First-principles data

Crystal; Space group; System; Theory; Remark; Result; lab value
Ta3TiMn8Ga4; Pm-3m, No. 221; -; rMS-RPBEl; doubtful; net spin moment 0.56 μ_B/atom; -
CoVAl; I4mm, No. 107; -; PBEsol; without LO-TO splitting; ω_max(Γ) 372 1/cm; -
BaCo3Cu2; P6/mmm, No. 191; -; HSEsol; -; net spin moment 0.79 μ_B/atom; -
brannerite-type zinc metavanadate; -; -; PBEsol; -; atomic volume 10.9 A^3/atom; ZnV2O6 (C2): volume 11.07 Å³/atom (diffraction)
Ta2CrFe; Pm-3m, No. 221; -; MACE-MPA-0 (machine-learned potential); -; "shear modulus (VRH average) 107.7 GPa; polycrystalline Young's modulus (Hill) 282.1 GPa; max. Γ phonon freq. (computed cell) 301.0 1/cm; E − E(Fm-3m ordering) -9.409 meV per atom; polycrystalline Poisson's ratio ν (Hill average) 0.310; isotropic aggregate VP 5.404 km/s"; -
NiGeOS; P4/nmm; -; PBEsol+DMFT; -; "maximum long-time d-shell magnetic moment in the paramagnetic phase 0.267 μB; largest instantaneous d-shell moment m_inst 1.116 μB; quasiparticle mass enhancement 1.635"; -
ScPtAg2; P4/mmm, No. 123; -; r2SCAN-L; -; computed band gap 0.00 eV; -
Fe2Co2Pd3; R3m, No. 160; biaxially strained by +2.4% in the (0001) plane; HSE06; -; net spin moment 1.64 μ_B/atom; -
Nb2PtPd3; Pmm2, No. 25; -; r²SCAN; -; atomic volume 15.7 A^3/atom; -
NaSr2Fe2N3; C2/c; -1.5% uniaxial strain along [100]; PBEsol+DMFT; -; "maximum long-time d-shell magnetic moment in the paramagnetic phase 2.477 μB; largest instantaneous d-shell moment m_inst 2.772 μB"; -
KSbTe2; R3m, No. 160; -; PBEsol; doubtful; low-frequency dielectric constant 35.5; -
HfPt2Se5Te; P3m1, No. 156; -; r2SCAN+SOC; -; average DOS within approximately ±0.2 eV of the Fermi level 0.133 states/eV per atom; -